| compound | space group | system | expt. | method | remark | result |
|---|---|---|---|---|---|---|
| Mo2Ta | I4/mmm | lattice fixed to that of WMo2 | - | PW91 | - | calculated E_g 0.00 eV |
| Cs2MnS2 | Ibam | -0.75% uniaxial strain along [001] | - | PBEsol | - | largest Cs–ligand distance in the first coordination shell 3.962 Å; mean transverse strain ε_trans 0.206 % |
| ZnMgO2 | R-3m | +1% [11-20] uniaxial strain | - | rigid-ion Morse (force field) | without LO-TO splitting | highest-frequency Γ mode without LO–TO splitting 705 cm^-1 |
| Al3In2NP4 | R3m | at a pressure of 2 GPa | - | PBEsol | - | unit cell dimension a 3.805 Å; lattice constant c 47.21 Å; mass density 3.775 g cm⁻³; avg. NN distance r_NN 2.265 Å; shortest Al–X distance (X in the first shell) 1.876 Å; largest Al–ligand distance in the first coordination shell 2.344 Å |
| cubic PbTiO3 | Pm-3m | at 8 GPa | PbTiO3 (P4mm) at ambient pressure: volume = 12.62 Å³/atom (298 K, diffraction) | PBEsol | - | atomic volume 11.6 Å³ per atom |
| VTiC2 | R-3m | - | - | CHGNet 0.3.0 (machine-learned potential) | - | atomic volume 9.5 Å³ per atom |
| bismuth oxyiodide (BiOI) | - | sheet, +3% uniaxial strain along the shortest lattice vector | - | PBE0@PBE | - | electron affinity 4.18 eV |
| indium germanate (In2Ge2O7) | Fd-3m | biaxial ε_∥ = +2%, (001) plane | - | LDA | doubtful | direction-averaged hole mass m_h (harmonic mean) 1.126 m_e |